{"compound": "hexagonal-diamond Ge", "space_group": "P63/mmc", "system": "+3.6% shear strain between [11-20] and [0001]", "observed": "unstrained Ge (4-layer polytype, P63/mmc): highest zone-centre phonon = 299 cm⁻¹ (powder, Raman)", "method": "DFT (PBE)", "remark": "without LO-TO splitting", "top optical phonon [cm-1]": 282}